Calculated properties

LDA (VWN) run on EuAuGe (P-6m2) (remark: doubtful) finished: DOS within ~0.2 eV of E_F = 1.223 states/eV per atom
DFT (r2SCAN) run on GaAlNP (P3m1), -0.75% [11-20] uniaxial strain finished: lowest zone-center optical phonon frequency (negative if imaginary) = 73.24 1/cm
DFT-PBEsol run on HfCo2In (Immm) finished: DOS within ~0.4 eV of E_F = 0.582 states/eV per atom, spin polarisation in the vicinity of the Fermi level = 26.23 %, frequency of the highest optical mode at Γ in the computed cell = 222.0 1/cm, largest local spin magnetic moment μ_spin = 0.607 μB
MACE-MPA-0 (machine-learned potential) run on Ti4BO (P2/m) finished: shear modulus (VRH average) = 51.71 GPa, Hill-averaged Young's modulus = 136.9 GPa, ν_VRH = 0.323, v_L (polycrystal) = 6.550 km/s, polycrystalline shear wave velocity = 3.346 km/s, Θ_D (elastic) = 473.7 K
HSEsol run on Nb5Ni (P4/mmm) finished: volume per atom = 16.2 A^3/atom; vs experimental value: Nb5Ni (Fd-3m): volume 16.44 Å³/atom (diffraction)
AM05 run on KAsS2 (P-3m1) finished: m_h* (harmonic average over directions) = 0.910 m_0, median photon energy of the optical transitions = 3.460 eV
DFT (r2SCAN) run on rocksalt ZnO, under uniaxial strain of -1.5% in the [111] direction, other dimensions fixed finished: static dielectric constant = 22.3; vs experimental value: unstrained ZnO (P63mc): static permittivity 8.75
HSE06+D3 run on tetragonal CHN (I4mm) finished: theoretical min. direct gap = 8.811 eV
hybrid DFT (HSE06) run on Mg2LaAg2 (I4/mmm) finished: theoretical E_g = 0.00 eV
DFT (r2SCAN) run on In5N4P (R3m), -1.5% [0001] uniaxial strain finished: lowest zone-center optical phonon frequency (negative if imaginary) = 38.25 1/cm
LAK run on MgZr (P4/nmm) (remark: doubtful: it relaxed to a cell whose proportions differ from the given one's by over 8%) finished: ΔH_f = -0.03 eV atom⁻¹
hybrid DFT (HSE06) run on AgHg2LuSe2S2 (Cm) finished: ΔH_f = -0.77 eV atom⁻¹
PET-OMAD-S (machine-learned potential) run on Ba2InO3F (P4/nmm), biaxial ε_∥ = -1%, (001) plane finished: volume per atom = 17.0 A^3/atom
SevenNet-0 (machine-learned potential) run on hexagonal close-packed Al (remark: without LO-TO splitting) finished: maximum zone-center phonon frequency (no LO-TO splitting) = 230 1/cm
DFT (r2SCAN) run on BaCdTe2 (I-4m2) finished: theoretical E_g = 1.53 eV
PET-OMat-S (machine-learned potential) run on CaYCo2Ge2 (P-3m1) (remark: doubtful: it relaxed to a cell whose proportions differ from the given one's by over 8%) finished: shear modulus (VRH average) = 30.73 GPa, Hill-averaged Young's modulus = 81.84 GPa, elastic stiffness coefficient c11 = 148.6 GPa, elastic stiffness coefficient c12 = 93.92 GPa, elastic stiffness coefficient c13 = 53.81 GPa, elastic stiffness coefficient c33 = 84.55 GPa
DFT-PBEsol run on GaPSSe3 (P1) finished: m_h* (harmonic average over directions) = 0.594 m_0, shear modulus (VRH average) = 14.71 GPa, Hill-averaged Young's modulus = 36.03 GPa, ν_VRH = 0.225, v_L (polycrystal) = 3.156 km/s
mBEEF run on PdNi2InSb (P3m1) finished: ΔH_f = -0.33 eV atom⁻¹
PET-OMat-S (machine-learned potential) run on AgSbTe (C2/c) finished: shear modulus (VRH average) = 11.32 GPa, Hill-averaged Young's modulus = 28.57 GPa, ν_VRH = 0.262, v_L (polycrystal) = 2.292 km/s, polycrystalline shear wave velocity = 1.302 km/s, Θ_D (elastic) = 139.3 K
hybrid DFT (HSE06) run on Ag3Au5 (Amm2) finished: DOS within ~0.2 eV of E_F = 0.262 states/eV per atom
DFT-PBEsol run on LaAgAu3In (R3m) finished: volume per atom = 20.5 A^3/atom
r2SCAN+rVV10 run on ZrNbMn2 (P4/mmm) finished: volume per atom = 15.0 A^3/atom
r2SCAN+rVV10 run on TaNi6Cu (P-6m2) finished: ΔH_f = -0.10 eV atom⁻¹
DFT-PBEsol run on Rb2PdOSe (Imm2) (remark: doubtful: differences from other cells or methods may come from unequal k-meshes, smearings or other settings) finished: static dielectric constant = 9.9
hybrid DFT (HSE06) run on Sr3CaBr8 (I4/mmm) finished: ΔH_f = -2.32 eV atom⁻¹
AM05 run on ScAlN2 (P-4m2), biaxial ε_∥ = +2%, (110) plane finished: total energy per atom referenced to zero strain = 4.100 meV per atom, half-trace of the in-plane stress tensor (compression negative) = 2.638 GPa
DFT-PBEsol run on SrPbHf2S5O (Imm2) finished: m_e* = 0.37 m_0
SevenNet-0 (machine-learned potential) run on MgTa3B8 (P6/mmm) (remark: without LO-TO splitting) finished: maximum zone-center phonon frequency (no LO-TO splitting) = 720 1/cm
PBEsol+DMFT run on YNi2Ge2 (I4/mmm) finished: long-time d-shell moment in the paramagnet (maximum over sites) = 0.092 μB, highest instantaneous on-site magnetic moment of the d electrons = 0.987 μB, ratio of the quasiparticle effective mass to the band mass = 1.224
DFT-PBEsol run on FeCo2Ga (Fm-3m), +1.5% [111] uniaxial strain finished: magnetization M = 1.25 μB/atom; vs experimental value: unstrained FeCo2Ga (Fm-3m): saturation moment per atom 1.26 μB
rVV10 run on TiMoS2Se2 (P-6m2) finished: elastic stiffness coefficient c33 = 50.18 GPa, elastic stiffness coefficient c44 = 7.75 GPa, ν_VRH = 0.290
HSE06+D3(BJ) run on WMo2S4Te2 (Cm), +1% [010] uniaxial strain finished: theoretical min. direct gap = 1.779 eV